Calculated properties

According to HSE06 hybrid DFT, gallium-site mercury in Ga<sub>4</sub>Pt<sub>4</sub>Ca<sub>3</sub> (I-42m) (1 out of 12) has an electronic DOS in a window of about ±0.4 eV centered on the Fermi energy of 0.294 states/eV per atom. At the GGA-PBEsol level, Cu<sub>3</sub>Ag<sub>7</sub> (Amm2) shows an E<sub>f</sub> of 0.1 eV atom⁻¹. At the HSE06 hybrid DFT level, a laurionite-type SrHOI(010) slab (film 10.5 angstroms in thickness) shows a distance between the top and bottom atomic planes of the slab of 9.924 angstrom and a shortest interatomic contact of 0.957 angstrom. According to rVV10, a two-dimensional structure of OsOCl<sub>2</sub> (Immm) (1 layer thick) (remark: doubtful) has a WF of 5.2 eV. According to rev-vdW-DF2, In8LuAs9 (Cm) (near pair) (remark: doubtful: it includes the strain energy of another functional's geometry) has a pair interaction energy E<sub>int</sub> (negative values indicate attraction) of -0.032 eV. At the HSE06 hybrid DFT level, the (10-10) surface of Zr3Pt2AuAl3 (P-62m) (11.8 Å film) shows an electronic DOS in a window of about ±0.2 eV centered on the Fermi energy of 0.374 states/eV per atom. Experiment gives BaEr2NiO5 (Immm) a volume of 13.53 Å³/atom (diffraction). At the rigid-ion Morse (force field) level, BaEr2NiO5 (Immm) shows an atomic volume of 14 A^3/atom. At the r2SCAN meta-GGA level, Ca3ZnAl3Ge2 (P-62m) shows an atomic volume of 21 A^3/atom. According to r²SCAN+SOC, Hf4TiC2N3 (Immm) has an electronic DOS in a window of about ±0.2 eV centered on the Fermi energy of 0.310 states/eV per atom. According to r2SCAN meta-GGA, MnScGe (P-62m) has a net magnetization of 1.2 μB/atom. At the GGA-PBEsol level, the (101) surface of VMo4GeSi2 (I4/mcm) (10.8 Å film) shows a surface energy σ of 2.4 J m-2. According to r²SCAN+SOC, W substituting for Nb (site 2 of 2) in Ti2HfNb2C5 (R3m) (1 in 8) has an electronic DOS in a window of about ±0.4 eV centered on the Fermi energy of 0.265 states/eV per atom. At the r²SCAN+D3(BJ) level, a sheet of BiSBr (P21/m) (2 layers) shows a conduction-band effective mass of 0.28 mₑ. At the HSE06 hybrid DFT level, a ZnCaSrAs<sub>2</sub>(010) slab (Cmc2<sub>1</sub>) (film 8.2 angstroms in thickness) shows an average distance from each atom to its closest neighbor of 2.724 angstrom, a distance between the top and bottom atomic planes of the slab of 6.293 angstrom and a shortest interatomic contact of 2.485 angstrom. According to r²SCAN+rVV10, an AuCsSe<sub>3</sub>(001) slab (C2/c) (film 10.6 angstroms in thickness) has a surface energy σ of 0.2 J m-2. According to PBEsol+DMFT, Ni<sub>2</sub>Mn<sub>3</sub> (P4/mmm) has a long-time d-shell moment in the paramagnet (maximum over sites) of 3.610 μ_B and a max. instantaneous d moment of 3.747 μ_B.